K2CsAsO4 [I-42m], -1% axial strain in the [110] direction by DFT (PBEsol) -> cell volume per atom 20.0 Å^3/atom
ordered Hg0.5Cd0.5Te [P-4m2] by MACE-MPA-0 (machine-learned potential) -> VRH shear modulus G 13.11 GPa, aggregate Young's modulus Y (VRH) 34.98 GPa, elastic stiffness constant C11 57.33 GPa, elastic stiffness constant C12 18.17 GPa, elastic stiffness constant C13 29.98 GPa, elastic stiffness constant C33 44.70 GPa
Cu2SO3 [P2_1/c] by DFT (PBEsol) -> strong-absorption edge at α = 10 × 10⁴ cm⁻¹ 2.230 eV, optical reflectivity at a wavelength of 589 nm 24.23 %, 589 nm refractive index 2.889, extinction coefficient at 589 nm 0.358, 193 nm refractive index 1.863, extinction coefficient at 193 nm 0.858
Pd2Au3CoIn3 [P-62m], at 5 GPa by PBEsol+SOC -> D(E) averaged from about 0.2 eV below to about 0.2 eV above EF 0.493 states/eV per atom, largest local spin magnetic moment μ_spin 1.575 Bohr magnetons, largest single-atom μ_orb (magnitude) 0.112 Bohr magnetons
Ga2AlAg3S6 [P31c] by DFT (PBEsol) -> CBM effective mass 0.33 m₀
FeRuMg2O6 [R3], R3-type order, 23% pairs of dissimilar atoms by rVV10 (remark: doubtful) -> net magnetic moment μ 0.43 μ_B/atom
GaMn3 [P6_3/mmc] by r²SCAN+rVV10 (remark: doubtful) -> local orbital moment on the most magnetic species 0.002 Bohr magnetons
Mo2VSiN2 [P4mm] by DFT (PBEsol) -> D(E) averaged from about 0.2 eV below to about 0.2 eV above EF 0.636 states/eV per atom
PtTa7 [I4/mmm] by DFT (PBEsol) -> D(E) averaged from about 0.2 eV below to about 0.2 eV above EF 0.686 states/eV per atom
Co3Sn2Sb [P4/mmm] by hybrid DFT (HSE06) -> computed Eg 0.00 eV
beta-CuCNS [R3m] by r²SCANh -> computed Eg 3.26 eV [experiment: band gap = 3.6 eV (beta, hexagonal (rhombohedral), powder, UV-visible absorption)]
MnCaO2 [P4/mmm], magnetic ordering: 90° spiral by DFT (PBEsol) -> D(E) averaged from about 0.4 eV below to about 0.4 eV above EF 0.266 states/eV per atom, largest local spin magnetic moment μ_spin 3.000 Bohr magnetons, ΔE vs. the calculation with initially parallel spins -19.54 meV per Mn atom